HSE06 gives the TiCoGe(10-10) surface (P63mc) (10.3 Å thick) a mean density of states in a window of roughly ±0.2 eV centred on EF of 0.563 states/eV per atom. r²SCAN gives the CaRuBN(100) surface (P4/nmm) (3.6 Å thick) a work function Φ of 3.1 eV. LDA gives the (100) surface of Sr2ZnWO6 (I4/m) (8.3 Å film) a calculated smallest direct gap of 2.281 eV. GGA-PBEsol predicts that Li2ReI6 (P-31m) (remark: not the ground state; doubtful) has an orientationally averaged effective hole mass (harmonic average) of 1.138 m_0. r²SCAN gives a neutral Y-on-Pd antisite in YPd2Al (P63/mmc) (32-atom cell, from the pure elements) an energy of formation of 2.8 eV. r2SCAN0 gives MgHgZnS3 (P3m1) a calculated largest Eg near the Fermi energy of 2.862 eV and a calculated occupied-unoccupied gap of 2.862 eV. GGA-PBEsol predicts that Si4C3Ge (Pm) has a mean atomic volume of 12 Å3/atom. HSE06 gives the cotunnite lead chloride(001) surface (14.9 Å thick) a surface energy per unit area of 0.3 J m⁻². LDA predicts that substitutional Pb on the Cu site in CuH6N2Br (C2/c) (1 of 4 replaced) (remark: doubtful: it includes the strain energy of another functional's geometry) has an energy of substitution of 1.1 eV. GGA-PBEsol gives Li substituting for Cu in Mo6IrCu (Pm-3) (1 in 4) a mean density of states in a window of roughly ±0.4 eV centred on EF of 0.973 states/eV per atom. PET-OMat-S (machine-learned potential) gives the Ga2AlPAs2(010) surface (Imm2) (5.9 Å thick) a surface energy per unit area of 0.7 J m⁻². HSE06 gives a neutral Al vacancy in Mg2Pt4AlSi3 (P-4m2) (40-atom cell, from the pure elements) (remark: doubtful: it includes the strain energy of another functional's geometry) an energy of formation of 1.6 eV. mBEEF predicts that the Zr2Ag3(100) surface (P4/nmm) (7.0 Å thick) (remark: doubtful: it includes the strain energy of another functional's geometry) has a surface energy per unit area of 1.6 J m⁻². GGA-PBEsol gives the NiCu8Ga6(0001) surface (R-3) (9.9 Å thick) a work function Φ of 4.3 eV. LDA predicts that the Au2Al(001) surface (I41/amd) (17.1 Å thick) has a work function Φ of 4.6 eV. HSE06 gives the copper germanium sulfide(100) surface (Imm2) (7.5 Å thick) a calculated band gap of 1.0 eV. Experiment gives bulk Cu2GeS3 (Cc) a band gap of 1.59 eV (exciton photoluminescence).